- BiPt2SbSc2 [F-43m, #216], start: HSE06: GW (G0W0@HSE06) calculated band gap 0.34 eV
- ordered HfTe0.75Se1.25 [Pm, #6]: r2SCAN (remark: without spin-orbit coupling) calculated band gap 0.20 eV
- Li2La2Pr4Ga [Amm2]: r2SCAN (remark: 4f levels left out) calculated band gap 0.00 eV
- BiGaO3 [R3c, #161]: DD-RSH-CAM with spin-orbit coupling calculated band gap 4.51 eV
- Na2O12S3Sr2 [I2_13, #199]: HSE06 calculated band gap 7.13 eV
- CoGa [P-31m]: r2SCAN calculated band gap 0.00 eV
- CCdN2 [P6_3/mmc, #194]: HSE06 calculated band gap 3.52 eV
- Bi4O9Sr3 [Cc, #9]: HSE06 calculated band gap 3.63 eV
- Ag2GeMgSe4 [I-42m, #121]: HSE06 calculated band gap 1.19 eV
- palmierite-type O8Sr3V2: HSE06 calculated band gap 5.40 eV; vs measured: band gap = 3.45 eV (powder, 295 K, UV-visible diffuse reflectance)
- Al13C14Mg7Y [P1, #1]: r2SCANh calculated band gap 2.42 eV
- GeO [P2_12_12_1, #19]: r2SCAN calculated band gap 1.20 eV